Simulation summary

Crystal  Symmetry  System  Theory  Remark  Result  experiment
SrTe4Y2  P2/m, No. 10  -  TASK  -  mh* (harmonic average over directions) 0.428 m_0  -
F6Li2V  P-31m, No. 162  -  DFT-PBEsol  -  electronic density of states near the Fermi level (within about 0.2 eV) 0.765 states/eV per atom; DOS spin polarization near EF 100 %; VRH shear modulus G 38.67 GPa; isotropic Young's modulus in the Voigt–Reuss–Hill (VRH) scheme 96.73 GPa; C11 107.2 GPa; C12 34.61 GPa  -
CoFe4Pt3  P4/mmm, No. 123  -  AM05  -  magnetization M 1.75 μ_B/atom  -
Hf2VS6  R-3  at 2 GPa  r²SCAN+D3(BJ)  -  n at 589 nm 3.438; n at 193 nm 2.098; 193 nm extinction coefficient 1.496  -
FeSbSc  P6_3mc, No. 186  ferromagnetic order  RPA@PBEsol  doubtful: it includes the strain energy of another functional's geometry  ΔEf -0.50 eV/atom  -
NpPt  Cmcm  +1% biaxial strain in the (001) plane  DFT-r2SCAN  -  electronic density of states near the Fermi level (within about 0.2 eV) 0.917 states/eV per atom; average Fermi velocity 3.786 10⁵ m/s; DOS spin polarization near EF 36.28 %; maximum site-projected spin moment 3.678 Bohr magnetons; E_strained − E_unstrained 1.269 meV/atom; average in-plane normal stress (+ tensile, − compressive) 0.887 GPa  -
Ge3SSn3Te5  Cm, No. 8  -  PET-OMAD-S (machine-learned potential)  -  ΔEf -0.20 eV/atom  -
Br2CsF4Rb  R-3m, No. 166  -  PET-MAD-S 1.6 (machine-learned potential)  without LO-TO splitting  ω_max(Γ) 470 cm^-1  -
CrCo3  I4/mmm  -1% biaxial strain in the (001) plane  SevenNet-0 (machine-learned potential)  -  mean atomic volume 10.7 Å³/atom  -
Mo2Se8TiV  Pmm2, No. 25  -  rVV10  -  magnetization M 0.05 μ_B/atom  -
AlPSe  P21/m  -  MACE-MPA-0+D3(BJ) (machine-learned potential)  without LO-TO splitting  ω_max(Γ) 405 cm^-1  -
SnGeO4  Cmmm  -1.2% biaxial strain in the (100) plane  DFT-PBEsol  -  mean atomic volume 10.6 Å³/atom  -
CoIr3  Pm-3m, No. 221  +2.4% biaxial (001) strain at constant perpendicular cell length  DFT-PBEsol  -  calculated E_gap 0.00 eV  -
Mg2ZnBN3  P63/mmc  -  DFT-HSE06  -  calculated E_gap 2.10 eV  -
Hf2NZr  P4/nmm, No. 129  -  DFT-r2SCAN  -  mean atomic volume 17.4 Å³/atom  -
cubic Br3CsPb  -  -  DFT-PBEsol  -  mean atomic volume 40.6 Å³/atom  volume = 40.45 Å³/atom (diffraction)
AsF6NS2  C2/m, No. 12  -  PET-OMat-S+D3(BJ) (machine-learned potential)  -  mean atomic volume 15.9 Å³/atom  -
C10H10Fe  P21/c  -  evGW0@r²SCAN  -  calculated min. direct gap 5.258 eV  -
HfPtO4  I41md  -  MS-PBEl  -  calculated min. direct gap 1.459 eV  -
AlB2Ga2N5  R3m, No. 160  -  DFT-r2SCAN  -  mass density 4.753 g/cc; mean nearest-neighbour distance 1.711 angstrom; lattice parameter along the a axis 2.941 angstrom; unit cell dimension c 72.23 angstrom; mean first-shell distance at the N site 1.795 angstrom  -
CoCu3Ti4  I4mm, No. 107  -  EAM (force field)  -  mean atomic volume 14.7 Å³/atom  -
β-W-type InNb3  -  +2% isotropic strain within the (001) plane  DFT-HSE06  -  electronic density of states near the Fermi level (within about 0.2 eV) 0.794 states/eV per atom; E_strained − E_unstrained 4.809 meV/atom; average in-plane normal stress (+ tensile, − compressive) 2.611 GPa  -
CoPSe  P2_1/c, No. 14  -  DFT-PBEsol  -  softest optical mode frequency at q = 0 (negative if unstable) 129.4 cm^-1  -
Ca2CN2H2  P-3m1  -  rev-vdW-DF2  without LO-TO splitting  ω_max(Γ) 2106 cm^-1  -
Ca8Co  Fm-3m  -  PET-OMat-S (machine-learned potential)  -  mean atomic volume 37.9 Å³/atom  -
FeS3U  Cmcm, No. 63  +1.6% uniaxial deformation along [001]  DFT-r2SCAN  doubtful: it relaxed to a cell whose proportions differ from the given one's by over 8%  magnetization M 1.20 μ_B/atom  -
Al2HgPo4  I-4, No. 82  +3% biaxial (001) strain at constant perpendicular cell length  GAM  -  E_strained − E_unstrained 7.907 meV/atom; average in-plane normal stress (+ tensile, − compressive) 1.112 GPa  -
Ba2PbO2S2  P21/m  on the lattice of Ba2GeO2S2  DFT-PBEsol  -  CBM effective mass 0.36 m_0  -
Ga2Ir2La  P4/nmm, No. 129  -  r²SCAN+rVV10  -  mean atomic volume 18.7 Å³/atom  -
C6H22Br4N2Sn  P-1  at 2 GPa  r²SCAN+D3(BJ)  -  softest optical mode frequency at q = 0 (negative if unstable) 40.60 cm^-1  -
C5Mo2Si2Ti  P3m1, No. 156  -  PET-OMAD-S (machine-learned potential)  -  VRH shear modulus G 54.49 GPa; isotropic Young's modulus in the Voigt–Reuss–Hill (VRH) scheme 150.4 GPa; C11 327.5 GPa; C12 143.1 GPa; C13 136.2 GPa; C33 409.0 GPa  -
GeSiO4  I41md  -1.5% biaxial strain in the (001) plane  r²SCAN0  -  calculated E_gap 6.78 eV  -